Computed values

PBE+D3(BJ) gives Cu6STe5 [Pmm2] ((001) biaxial strain, ε_∥ = +1.5%, ε_⊥ = 0) a mean distance to the nearest neighbour of 2.521 Å, a shortest distance from Cu to its first shell of neighbours of 2.278 Å and a longest distance from Cu to its first shell of neighbours of 2.703 Å.
DFT-PBEsol predicts that Ir3Rh [C2/m] has a density of states within about 0.2 eV of the Fermi level of 0.972 states/eV per atom.
DFT-PBE gives In2AlP3 [P-3m1] (P3m1 site ordering, fraction of unlike pairs = 33%) a formation energy of -0.09 eV/atom.
DFT-PBE gives GeSi5C6 [P3m1] (biaxially strained by -3% in the (0001) plane) a strain normal to the (0001) plane of 0.655 %.
SevenNet-l3i5 (machine-learned potential) predicts that CoSbO4 [I-4m2] (+0.8% biaxial strain in the (100) plane) has an energy relative to the unstrained cell of 0.941 meV/atom and a mean in-plane stress, positive in tension of 1.510 GPa.
PBEsol+D3(BJ) gives CaCdSi2O6 [C2/c] (remark: doubtful: it includes the strain energy of another functional's geometry) a formation energy of -2.61 eV/atom.
DFT-r2SCAN gives anatase-type tin dioxide (remark: doubtful: it includes the strain energy of another functional's geometry) an energy relative to the Pa-3 structure of -10.31 meV/atom.
DFT-PBEsol predicts that In2MnZrTe4 [I-42m] has a formation energy of -0.27 eV/atom.
DFT-PBEsol predicts that PdSn4 [Ccce] has a volume of 23.5 Å³/atom. Experimentally, it has a volume of 23.55 Å³/atom (diffraction).
DFT-HSE06 predicts that B2NP [P-6m2] has a calculated smallest direct gap of 0.855 eV.
rev-vdW-DF2 gives Li2C3 [C2/m] (in the Li2N3 lattice) a density of states within about 0.2 eV of the Fermi level of 0.195 states/eV per atom.
HSE06@PBE gives a sheet of SnSSe (remark: doubtful) an electron affinity of 5.18 eV.
DFT (LDA) gives Ta8C3N5 [Pmmm] (Pmmm order with 58% unlike pairs) (remark: doubtful: it includes the strain energy of another functional's geometry) a formation energy of -1.07 eV/atom.
PBE+D3(BJ) gives K2SrH2Br2 [P4/mmm] (P = 8 GPa) a calculated smallest direct gap of 2.598 eV.
DFT-PBEsol predicts that Sc4GaN5 [Immm] has a calculated smallest direct gap of 0.747 eV.
DFT-PBE gives a sheet of InSbSe3 (in the BiSbSe3 lattice) a calculated band gap of 0.66 eV.
PBE+U gives SnSrTi2O6 [P4mm] a calculated smallest direct gap of 2.531 eV.
HSE06@PBE predicts that Te2MoO9 [Cmmm] has a calculated band gap of 1.48 eV.
DFT-PBEsol predicts that hexagonal lanthanum oxide (biaxially strained by -1% in the (0001) plane) has a lattice constant a of 3.866 Å, a lattice constant c of 6.114 Å, a density of 6.838 g/cm³, a mean distance to the nearest neighbour of 2.403 Å, a shortest distance from O to its first shell of neighbours of 2.331 Å and a longest distance from O to its first shell of neighbours of 2.690 Å. As measured, unstrained La2O3 (P-3m1) has a density of 6500 kg/m³. As measured, unstrained La2O3 (hexagonal, P-3m1) has a = 3.945, c = 6.151 Å.
DFT-HSE06 predicts that boron phosphide (BP) [P-6m2] has a calculated smallest direct gap of 1.211 eV. Experimentally, BP (F-43m) has a smallest direct gap of 4.25 eV (film, photo- and electroreflectance).
DFT (LDA) gives WSeTe [R3m] a volume of 21.9 Å³/atom.
HSE06@PBE predicts that ordered MgSn0.5Si0.5N2 [I-4] (biaxially strained by +1.5% in the (001) plane) has a calculated smallest direct gap of 3.642 eV.
DFT-PBEsol predicts that ZnTaNbO6 [P42nm] has an electron effective mass of 1.04 m_e.
DFT (LDA) gives B2 ZrRu [Pm-3m] (remark: without LO-TO splitting) a highest zone-center phonon of 194 cm-1.